* AuCu3-type YIn3 [Pm-3m], (001) in-plane biaxial strain of -3%: PET-OMat-S (machine-learned potential) E(ε) − E(0) 9.841 meV per atom, average in-plane stress (tensile positive) -2.279 GPa
* InBr [Cmcm]: LDA atomic volume 29.1 Å³/atom; vs experiment: volume 32.67 Å³/atom (diffraction)